Calculated properties

Q: What does PBEsol+D3(BJ) give for AlB3N4 (Imm2) (at 2 GPa)?
A: The calculated band gap is 2.10 eV.

Q: What does HSE06+D3(BJ) give for LuCuNBr (P3m1, #156)?
A: The calculated smallest direct gap is 3.382 eV.

Task: estimate the vdW-DF result for FePtPd6 (Cmcm, #63).
Answer: net magnetic moment 0.62 μB per atom

Task: estimate the PET-OMat-S (machine-learned potential) result for Pd5TlAs (P4/mmm, #123) (uniaxial [100] strain of -1%).
Answer: energy relative to the unstrained cell 0.482 meV/atom and uniaxial stress, positive in tension -0.906 GPa

Task: estimate the revPBE result for MgZnSe2 (P3m1, #156).
Answer: volume 25.9 Å³ per atom

Q: What does r2SCAN give for Hf2TiMoSi4 (Pm, #6) ((001) in-plane biaxial strain of +1%)?
A: The volume is 15.8 Å³ per atom.

Q: What does PBEsol give for K2PtH4 (I4/mmm, #139) (uniaxially strained by -2.4% along [100], zero transverse strain) (remark: without LO-TO splitting)?
A: The highest zone-center phonon frequency is 2062 cm⁻¹.

Q: What does PBE0 give for bronze-phase titanium(IV) oxide?
A: The calculated smallest direct gap is 5.342 eV.
In experiments on TiO2 (anatase, I41/amd), the smallest direct gap is 3.98 eV (experiment quoted from earlier work).